crystal  space group  case  observed  theory  result
Mg3In2B2  R-3m  -  -  r²SCAN  E_form -0.11 eV atom⁻¹
Ti2GaN  #194  -  -  isotropic Eliashberg theory in r2SCAN  superconducting critical temperature Tc (isotropic Migdal–Eliashberg, r2SCAN) 0.0 K
RuBe3  I4/mmm  (100) surface  -  r²SCAN  E_surf 2.74 J/m²
Sc4As3S  #65  -  -  r²SCAN  bulk modulus K 95 GPa
LaSbSiO6  #149  temperature: 300  -  Boltzmann equation in PET-MAD, on a structure that the potential relaxed and DFT didn't  isotropic average of the lattice thermal conductivity κl at room temperature from MLP-based BTE calculations 8.98 W/mK; largest principal value of the lattice thermal conductivity tensor at room temperature (machine learning interatomic potential, phonon BTE) 9.17 W/mK; Boltzmann-transport lattice thermal conductivity κl along the poorest-conducting direction at room temperature from a machine-learned force field 8.60 W/mK; ratio of largest to smallest principal lattice thermal conductivity at room temperature from the phonon Boltzmann equation with a machine-learnt potential 1.07; isotropic average of κl at room temperature in the absence of isotopic disorder (MLFF-based Boltzmann transport calculation) 9.00 W/mK; mean relative phonon linewidth at room temperature (BTE, machine-learning potential) 1.13 %
AlReO4  #119  -  -  r²SCAN  energy width ΔE of the transparent range above the lowest plasmon resonance 0.75 eV; spectral width of the hyperbolic region 0.68 eV; CIELAB chroma 44; CIE 1976 lightness (L*) 58; CIELAB red–green component 23; CIELAB yellow-blue coordinate b* 37
Ca3Sc4O8  #212  (110) facet  -  r²SCAN  E_surf 1.17 J/m²
BaNi3P7  #160  -  -  r²SCAN  largest atom-resolved magnetic moment 0.65 μB; magnetization 0.00 T; absolute spin polarisation at the Fermi level 0.00 %; lowest energy among non-FM spin configurations, referenced to FM -14 meV per magnetic atom
PdSiSe  #29  -  -  r2SCAN+rVV10  shear modulus 63 GPa; modulus of elasticity in tension 161 GPa
YSiS  #156  -  -  PBEsol  magnetic moment 0.00 μB per atom
KAu4Ga6  #139  -  -  r²SCAN  signed spin polarisation of the current (majority +, minority −) 0.00 %; ħω_p,max − ħω_p,min 2.33 eV
InPb2  #164  -  -  r²SCAN  bulk modulus K 43 GPa
Bi2Co4O9  Pbam  -  -  r2SCAN+U  shear modulus 53 GPa; modulus of elasticity in tension 136 GPa
Ra2Sr4Ge3N4  Ccce  -  -  r²SCAN  atomic volume 26.5 Å³ per atom
KSnSb  #186  -  volume = 35.89 Å³/atom (diffraction)  r2SCAN+rVV10  atomic volume 36.0 Å³ per atom
Sc4InSe6  #63  -  -  linear response in r2SCAN  EPC constant λ 0.27
Y3Ta2NbO12  #15  -  -  r²SCAN  atomic volume 12.3 Å³ per atom
TiFeIrAl  #216  temperature: 300, carriers: electrons, doping: 19  -  r²SCAN  longitudinal modulus used as AMSET input 424 GPa
Pd3SnO8  #10  -  -  r²SCAN  mass per unit volume 6.18 g/cm3; E_compound − E_competing phases 37 meV/atom; crystal binding energy relative to isolated atoms 3.96 eV atom⁻¹
ordered LiHf0.5Ti0.5IrGe0.5Si0.5  #115  temperature: 900, bands: hse06, carriers: holes, doping: 19  -  strained cells' stresses (r2SCAN)  longitudinal modulus used as AMSET input 291 GPa
Mg3BN3  P63/mmc  -  volume = 12.46 Å³/atom (diffraction)  HSE06  atomic volume 12.4 Å³ per atom
KBiO2  C2/c  -  volume = 18.92 Å³/atom (diffraction)  r2SCAN+rVV10  atomic volume 18.4 Å³ per atom
beta-gold monoselenide  -  -  -  HSE06 with spin-orbit coupling  signed inversion gap at the HSE06 level (positive if normal, negative if inverted) 1.22 eV; bandgap calculated using HSE06 with SOC 0.00 eV; topological bandgap Eg,topo (HSE06) 0.00 eV
Zn2P2O7  P1  -  Zn2P2O7 (α, C2/c): density = 4.13 g/cm³ (single crystal, X-ray density, X-ray diffraction)  HSE06  calculated direct gap Eg^dir 6.35 eV; mass per unit volume 3.15 g/cm3; E_compound − E_competing phases 31 meV/atom